Computed values

* Sr2NbO4 (I4/mmm, no. 139), (100) surface, 6.0 Å film: HSE06 hybrid DFT density of states within about 0.2 eV of the Fermi level 0.263 states/eV per atom
* merenskyite (PdTe2), Be substituting for Pd, 1 in 9: PET-MAD-S 1.6 (machine-learned potential) substitution energy 1.16 eV
* Ag4Cd2Sn2Te7Se (Cm, no. 8), middle pair: HSE06 hybrid DFT calculated widest gap near the Fermi level 0.576 eV, calculated gap between filled and empty levels 0.576 eV, interaction energy of the pair (negative for attraction) -0.003 eV
* AlGeO3 (P-31m, no. 162): rSCAN hole mass (harmonic mean over directions) 0.686 m_e
* Mg2Sc3Cu (P4/mmm, no. 123), (110) surface, 9.2 Å film: WC (remark: doubtful: it includes the strain energy of another functional's geometry) surface energy 1.19 J/m²
* Li10N3Br (P-6m2, no. 187): HSE06 hybrid DFT lattice constant a 7.332 Å, lattice constant c 3.834 Å [measured: a = 7.416, c = 3.865 Å (powder X-ray diffraction)]
* LaHfGe3 (P63/mmc, no. 194), neutral vacancy on the La sublattice, 30-atom cell: r2SCAN meta-GGA mean outward shift of the defect site's first shell of neighbours -0.071 Å, largest shift of a host atom 0.105 Å
* K2HgGeSe4 (I-42m), (100) surface, 15.9 Å film: DFT-LDA electron affinity 4.16 eV
* VWTaC3 (P3m1, no. 156), (11-20) surface, 7.6 Å film: HISS+SOC density of states within about 0.2 eV of the Fermi level 0.284 states/eV per atom
* Mg4NiO5 (C2/m), (100) surface, 12.8 Å film: HISS largest spin moment on one atom 1.758 μB
* PdAuIn2 (P4/mmm, no. 123), (110) surface, 9.4 Å film: r2SCAN meta-GGA density of states within about 0.2 eV of the Fermi level 0.369 states/eV per atom
* BaLaPt8B2 (P6/mmm, no. 191), neutral vacancy on the Pt sublattice (6-fold site), 36-atom cell: r2SCAN meta-GGA mean outward shift of the defect site's first shell of neighbours 0.015 Å, largest shift of a host atom 0.131 Å
* Fe5Co3 (I4/mmm, no. 139), (100) surface, 7.9 Å film: MEAM (force field) surface energy 2.42 J/m²
* LiIrPb2O6 (R3), In substituting for Pb (site 2 of 2), 1 in 8: r2SCAN+SOC density of states within about 0.4 eV of the Fermi level 0.340 states/eV per atom
* TiTaNbRh (F-43m, no. 216): MACE-MPA-0 (machine-learned potential) lowest optical phonon at the zone centre (negative if imaginary) 138.2 cm⁻¹
* Cu3Ge (P63/mmc, no. 194): r2SCAN meta-GGA density of states within about 0.2 eV of the Fermi level 0.268 states/eV per atom
* MgHfZrPd (P4mm), (110) surface, 11.5 Å film: PET-OMAD-S (machine-learned potential) surface energy 1.52 J/m²
* ScMnRh2 (P4/mmm), Ag substituting for Rh, 1 in 16: r2SCAN meta-GGA density of states within about 0.4 eV of the Fermi level 0.366 states/eV per atom, spin polarisation near the Fermi level 22.27 %, net spin moment of the cell 36.16 μB, largest spin moment on one atom 4.085 μB
* KHO (P21/c, no. 14), neutral Cu at an interstitial site, 24-atom cell, from the pure elements: r2SCAN meta-GGA defect formation energy 3.72 eV
* HfTa2Mn3 (P4/mmm, no. 123): DFT (PBEsol) bulk modulus 226 GPa
* Co2PtAl3 (P4/mmm, no. 123), (110) surface, 7.9 Å film: HSE06 hybrid DFT calculated band gap 0.00 eV
* CaTaGe (P4/nmm, no. 129): DFT-LDA density of states within about 0.2 eV of the Fermi level 0.513 states/eV per atom
* CsKAgSb (Ama2, no. 40), (110) surface, 5.1 Å film: HISS (remark: doubtful: it includes the strain energy of another functional's geometry) surface energy 0.32 J/m²
* Ti2Nb2CN3 (P4mm), (110) surface, 4.3 Å film: HSE06 hybrid DFT work function 2.72 eV
* NbCuSe2 (P63mc), (11-20) surface, 8.8 Å film: HSE06 hybrid DFT calculated band gap 0.37 eV
* Ga3Al3N5Sb (P3m1, no. 156), O substituting for N (site 1 of 5), 20% O: r2SCAN+rVV10 density of states within about 0.4 eV of the Fermi level 0.086 states/eV per atom
* Ca2HgSn (Fm-3m, no. 225), (110) surface, 8.0 Å film: r2SCAN meta-GGA (remark: doubtful) work function 3.52 eV
* fluorite-type PtSn2 (Fm-3m), Lu substituting for Pt, 1 in 8: r2SCAN+SOC density of states within about 0.4 eV of the Fermi level 0.365 states/eV per atom
* TiPtAuCu (I-4m2, no. 119), (100) surface, 11.7 Å film: MGGAC calculated band gap 0.00 eV
* Ga3AlB4N8 (Pm, no. 6): PET-OMat-S+D3(BJ) (machine-learned potential) energy of formation -0.63 eV per atom
* WSTe, neutral vacancy on the S sublattice in a sheet, 36-atom cell, from the pure elements: DFT (PBEsol) defect formation energy 3.13 eV
* V2FePt3 (Cmmm, no. 65), (010) surface, 17.0 Å film: DFT (PBEsol) (remark: not the ground state; doubtful) density of states within about 0.2 eV of the Fermi level 1.087 states/eV per atom, spin polarisation near the Fermi level -6.74 %, largest spin moment on one atom 2.368 μB